When LiCl (Fm-3m) is measured, the volume is 17.00 Å³/atom (diffraction).
Task: estimate the vdW-DF-C09 result for rock-salt LiCl in Fm-3m.
Answer: average volume per atom 17 A^3/atom

Task: estimate the AM05 result for ordered PbZr0.5Ti0.5O3 in P4mm ((001) biaxial strain, ε = -2%).
Answer: hole conductivity effective mass (directional harmonic mean) 0.501 m0

Task: estimate the GGA-PBEsol result for the cesium nickel oxide Cs2NiO2 in I4/mmm ((001) biaxial strain, ε = -2.4%).
Answer: εzz (z normal to the (001) plane) 1.946 %

Q: What does r²SCAN give for MoSi3C4 in P3m1?
A: The E_f is 0.0 eV/atom.